DFT results

We ran DD-r²SCANH+SOC on ordered Rb0.5K0.5SrSb (space group P4mm, no. 99) and found that its calculated electronic band gap is 2.30 eV.
In the lab, In0.25Ga0.75N (alloy, wurtzite, P63mc) shows a band gap of 2.71 eV (film, spectroscopic ellipsometry). When ordered In0.25Ga0.75N (space group Pmm2, no. 25) is calculated with AM05, the calculated electronic band gap is 0.97 eV.
When CuHg2InSe4 (space group I-42m) is calculated with DFT-LDA, the calculated electronic band gap is 0.00 eV.
When S4 Te2 Zr3 (space group P-3m1, no. 164) (-1% isotropic strain within the (0001) plane) is calculated with rVV10, the calculated electronic band gap is 0.00 eV.